Calculated properties

DFT (PBEsol) run on Ti4C3N in Pm-3m, +1.6% biaxial strain in the (001) plane finished: density of states within about 0.2 eV of the Fermi level = 0.228 states/eV per atom, energy relative to the unstrained cell = 9.347 meV/atom, mean in-plane stress, positive in tension = 9.408 GPa
DFT-LDA run on YSc2N3 in P-3m1, -0.5% biaxial strain in the (0001) plane finished: density of states within about 0.2 eV of the Fermi level = 0.032 states/eV per atom
DFT (PBE) run on Be2NiCo in Fm-3m finished: density of states within about 0.2 eV of the Fermi level = 0.363 states/eV per atom, mean Fermi velocity = 5.051 10⁵ m/s
RPBE run on TiWCoAl5 in P4/mmm finished: density of states within about 0.2 eV of the Fermi level = 0.708 states/eV per atom
DFT-LDA run on RhRu in P-6m2 finished: density of states within about 0.2 eV of the Fermi level = 1.074 states/eV per atom, mean Fermi velocity = 4.759 10⁵ m/s
GFN1-xTB (tight binding) run on SnSi4C3Ge2 in P3m1, at 2.5 GPa finished: density of states within about 0.2 eV of the Fermi level = 0.096 states/eV per atom
DFT (PBE) run on PtCo in C2/m finished: density of states within about 0.2 eV of the Fermi level = 0.991 states/eV per atom, mean Fermi velocity = 3.172 10⁵ m/s, spin polarisation near the Fermi level = -66.08 %, largest spin moment on one atom = 1.911 μB; vs experiment: PtCo (CuAuI type, P4/mmm): ordered moment 1.6 μB (for Co, atomically ordered)
DFT (PBEsol) run on In2FeLa in Cmmm finished: density of states within about 0.2 eV of the Fermi level = 1.075 states/eV per atom, spin polarisation near the Fermi level = -35.94 %, largest spin moment on one atom = 2.098 μB
DFT-LDA run on Ni6SbSe2 in I4mm finished: density of states within about 0.2 eV of the Fermi level = 0.775 states/eV per atom
DFT-LDA run on PdCo2 in P-3m1 finished: density of states within about 0.2 eV of the Fermi level = 0.888 states/eV per atom, mean Fermi velocity = 3.693 10⁵ m/s, spin polarisation near the Fermi level = -55.18 %, largest spin moment on one atom = 1.677 μB
PBE+D3(BJ) run on Nb2O3Se in P3m1, +3% biaxial strain in the (0001) plane finished: density of states within about 0.2 eV of the Fermi level = 0.994 states/eV per atom, energy relative to the unstrained cell = 30.72 meV/atom, mean in-plane stress, positive in tension = 11.29 GPa
DFT (PBEsol) run on BaCaVO4 in I4mm, +3% biaxial strain in the (100) plane (remark: doubtful: the k-mesh, or the interpolation on it, may be too coarse) finished: density of states within about 0.2 eV of the Fermi level = 0.406 states/eV per atom
LAK run on LuScPCl in R3m finished: density of states within about 0.2 eV of the Fermi level = 0.354 states/eV per atom, mean Fermi velocity = 4.643 10⁵ m/s
PBE+D3(BJ) run on Ga2S2Se in P-3m1 finished: density of states within about 0.2 eV of the Fermi level = 0.426 states/eV per atom
r2SCAN meta-GGA run on Sn5C3 in P-43m finished: density of states within about 0.2 eV of the Fermi level = 0.170 states/eV per atom, shear modulus (Hill average) = 42.29 GPa, Young's modulus (Hill average) = 109.7 GPa, elastic constant C11 = 133.7 GPa, elastic constant C12 = 68.37 GPa, elastic constant C44 = 50.29 GPa
DFT-LDA run on Zn2BiBr in R3m finished: density of states within about 0.2 eV of the Fermi level = 0.172 states/eV per atom, shear modulus (Hill average) = 7.32 GPa, Young's modulus (Hill average) = 20.58 GPa, elastic constant C11 = 57.99 GPa, elastic constant C12 = 44.82 GPa, elastic constant C13 = 23.46 GPa
LAK run on ReWS2Te2 in P3m1 finished: density of states within about 0.2 eV of the Fermi level = 0.415 states/eV per atom
DFT-LDA run on ordered Si0.5Sn0.5 in Pm-3m finished: density of states within about 0.2 eV of the Fermi level = 0.564 states/eV per atom, mean Fermi velocity = 13.36 10⁵ m/s
AM05 run on Ni finished: density of states within about 0.2 eV of the Fermi level = 1.666 states/eV per atom, mean Fermi velocity = 2.860 10⁵ m/s, spin polarisation near the Fermi level = -80.15 %, largest spin moment on one atom = 0.655 μB, Drude plasma energy (mean over directions) = 7.319 eV, resistivity times mean free path, ρλ (mean over directions) = 3.841 10⁻¹⁶ Ω m²; vs experiment: ordered moment 0.62 μB (for Ni, neutron scattering), plasma energy 4.9 eV; Ni (Fm-3m): product of resistivity and mean free path 18.3 10⁻¹⁶ Ω m² (film, 295 K, by Fuchs' model, Fuchs-Sondheimer fit of resistivity against thickness)
DFT-LDA run on TaTe2, sheet, +4.5% biaxial strain in its plane finished: density of states within about 0.2 eV of the Fermi level = 0.925 states/eV per atom, energy relative to the unstrained cell = 42.76 meV/atom, mean in-plane stress, positive in tension = 4.066 N/m
r2SCAN meta-GGA run on Au3In2 in P-3m1 finished: density of states within about 0.2 eV of the Fermi level = 0.268 states/eV per atom
PBE+D3(BJ) run on Ti2SiTe6 in C2/m, -2% biaxial strain in the (001) plane finished: density of states within about 0.2 eV of the Fermi level = 0.475 states/eV per atom, mean in-plane stress, positive in tension = -2.141 GPa
DFT (PBEsol) run on ZrPtSi4 in Amm2, at 12 GPa finished: density of states within about 0.2 eV of the Fermi level = 0.442 states/eV per atom
optB88-vdW run on PtTeSe in P3m1 finished: density of states within about 0.2 eV of the Fermi level = 0.322 states/eV per atom, mean Fermi velocity = 4.716 10⁵ m/s